Calculated properties

rhombohedral ordered PdSe0.25S1.75 [R3] by SevenNet-0 (machine-learned potential) (remark: doubtful: the cell and its end members may not have kept one structure) => formation energy referenced to the Pa-3 phases of PdSe2 and PdS2 4.405 meV/atom
Cu [Fm-3m], (110) surface, 5.0 Å film by LDA => work function φ 4.8 eV [measured: work function 4.48 eV (single crystal, (110) face, photoelectric yield)]
WGe2 [I4/mmm], (001) surface, 16.4 Å film by GGA-PBEsol => surface energy γ 1.8 J/m2
cubic ordered K0.5Na0.5Ta0.5Nb0.5O3 [F-43m], W-for-Nb substitution (WNb), 1 in 4 by GGA-PBE => calculated max. energy gap near E_F 1.562 eV, calculated gap between the highest occupied and lowest unoccupied levels 0.000 eV
Ta2NbGe6 [C222] by PET-MAD-S 1.6 (machine-learned potential) (remark: without LO-TO splitting) => ω_max(Γ) 252 cm⁻¹
monoclinic ordered CuIn0.5Al0.5O2 [C2/m], (010) facet, 4.6 Å film by vdW-DF-C09 => calculated minimum direct energy gap 0.511 eV
triclinic BGa2P2Sb [P1] by PET-MAD-S 1.6 (machine-learned potential) => atomic volume 19 Å³ per atom
trigonal ordered Hf0.2Ti0.8SSe [P3m1], As-for-S substitution (AsS) (site 3 of 5), 6.67% As by r2SCAN+D3(BJ) => cell parameter a 3.523 angstrom, length of lattice vector c 29.21 angstrom, mean dopant–neighbour distance over the 3 closest atoms 2.519 angstrom, relative variation of the volume per atom -0.608 %
orthorhombic ordered Zr0.5Ti0.5Si [Pmn21], (100) facet, 3.7 Å film by GGA-PBEsol => surface energy γ 2.1 J/m2
GeSi4C [P3m1], (11-20) surface, 3.6 Å film by r²SCAN => ionisation energy 5.1 eV
zinc-blende AlAs [F-43m], (110) surface, 10.0 Å film by r²SCAN (remark: doubtful: it includes the strain energy of another functional's geometry) => surface energy γ 0.9 J/m2
TaAs2 [C2/m], (100) surface, 12.2 Å film by GGA-PBEsol => mean distance to the closest neighbouring atom 2.605 angstrom, film thickness (nucleus to nucleus) 10.58 angstrom, minimum interatomic distance 2.507 angstrom